Calculated properties

At the r2SCAN level, the (010) surface of AlBP2 [Cm] (5.0 Å thick) shows a calculated band gap of 0.00 eV.

According to HSE06, the (111) surface of diamond cubic silicon [Fd-3m] (d_slab = 6.3 Å, hydrogen termination) has a calculated band gap of 2.11 eV. In experiments on bulk Si (diamond, Fd-3m), the band gap is 1.14 eV (298 K).

According to MS2, scheelite-type YVO4 [I41/a] has a calculated band gap of 3.02 eV. Experimentally, YVO4 (zircon, I41/amd) has a band gap of 3.8 eV (single crystal, optical absorption and reflectance).

According to HSE06@PBE, the (10-10) surface of 2H-SiC [P63mc] (5.3 Å film, hydrogen-capped) has a calculated band gap of 4.44 eV. As measured, bulk SiC (2H, P63mc) has a band gap of 3.2 eV.

According to r2SCAN, the (010) surface of W3Mo2 [Fmmm] (6.8 Å film) has a calculated band gap of 0.00 eV.

According to WC, Ba2CaF6 [P-3m1] has a calculated band gap of 6.57 eV.

At the r²SCAN+rVV10 level, ordered MoS1.5Se0.5 [Cm] shows a calculated band gap of 0.81 eV. As measured, MoS1.5Se0.5 (alloy, P63/mmc) has an optical gap of 1.79 eV (1 layer, photoluminescence).

According to rev-vdW-DF2, Ta2Nb2BC [P-3m1] has a calculated band gap of 0.00 eV.

According to HSE06@PBE, NaCaHSiO4 [P21] has a calculated band gap of 6.35 eV.

According to HSE06, the (001) surface of orthorhombic calcium bromide (10.8 Å thick) has a calculated band gap of 5.51 eV.

At the PBEsol level, a slab cut parallel to the (010) plane of HfVO4 (~13 Å thick ({110} of the parent tetragonal lattice), outermost O replaced by S) shows a calculated band gap of 0.00 eV.

At the rVV10 level, W2CrMoO12 [Cm] shows a calculated band gap of 1.17 eV.

At the HSE06@PBE level, KNaSbNbO6 [F-43m] shows a calculated band gap of 4.13 eV.

At the PBE+D3(BJ) level, the (010) surface of InAlGa2P4 [Cm] (4.0 Å thick) shows a calculated band gap of 2.05 eV.

According to HSE06, a free-standing 2D crystal of PdPtTe4O10 [P-1] (layer number N = 1) has a calculated band gap of 1.58 eV.

According to LDA, YTaSe2S4 [Pm] has a calculated band gap of 0.00 eV.

At the LDA level, Li2TaVO6 [R3] shows a calculated band gap of 2.37 eV.

At the LDA level, the (100) surface of AlSb (aluminum antimonide) [I-4m2] (13.7 Å thick) shows a calculated band gap of 0.00 eV. When bulk AlSb (F-43m) is measured, the band gap is 1.62 eV (300 K).

According to PBEsol, the (010) surface of Co2AsSb [Cm] (11.0 Å film) has a calculated band gap of 0.00 eV.

According to HSEsol, the (001) surface of HfTiO4 [P2/c] (10.3 Å film) has a calculated band gap of 3.76 eV. In experiments on HfTiO4 (orthorhombic, Pbcn), the optical gap is 3.42 eV (nanostructure, nanocrystalline sputtered film, allowed indirect transition, optical transmission).

According to HSE06, the (0001) surface of hexagonal Na3Sb [P63/mmc] (14.2 Å film) has a calculated band gap of 1.12 eV. Experiment gives Na3Sb (hexagonal, Na3As type, P63/mmc) a band gap of 1.1 eV (n-type).

At the HSE06@PBE level, a free-standing 2D crystal of ordered In0.75Ga0.25Se [P21/m] (layer number N = 1) shows a calculated band gap of 2.30 eV.

According to PBE0@PBE, ordered ZnS0.5Se0.5 [P63mc] has a calculated band gap of 3.40 eV.

At the HSE06@PBE level, Li2BrCl [P4/mmm] shows a calculated band gap of 6.90 eV.

At the PBE level, InAlAsSb [Pmm2] (remark: doubtful: the gap is so narrow that the bands may be crossed or inverted) shows a calculated band gap of 0.04 eV.

According to PBEsol, the (001) surface of tetragonal gamma-lithium aluminate (9.4 Å thick) has a calculated band gap of 3.83 eV.

According to r2SCAN, monoclinic magnesium tungstate has a calculated band gap of 3.80 eV. Experiment gives it a band gap of 4.06 eV (wolframite, direct, optical absorption).

According to HSE06@PBE, the (100) surface of α-cristobalite silica [P43212] (5.0 Å thick) has a calculated band gap of 7.62 eV. In experiments on bulk SiO2 (phase not stated), the band gap is 9.0 eV (indirect).

At the WC level, the (10-10) surface of MnBi [P63/mmc] (14.9 Å film) shows a calculated band gap of 0.00 eV. Experimentally, bulk MnBi (low-temperature phase, NiAs type, P63/mmc) has a band gap of 0 eV (metallic, no gap).

At the HSE06@PBE level, a free-standing 2D crystal of 4H-tin disulfide [P63mc] (2 monolayers) shows a calculated band gap of 2.23 eV. As measured, bulk SnS2 (4-layer polytype, P63mc) has a band gap of 2.22 eV (optical absorption).

At the rev-vdW-DF2 level, Sn4AsS2Cl [Pm] (remark: doubtful: the gap is so narrow that the bands may be crossed or inverted) shows a calculated band gap of 0.10 eV.

At the HSE03 level, CdHgZn2P2Cl2 [Pmm2] shows a calculated band gap of 2.04 eV.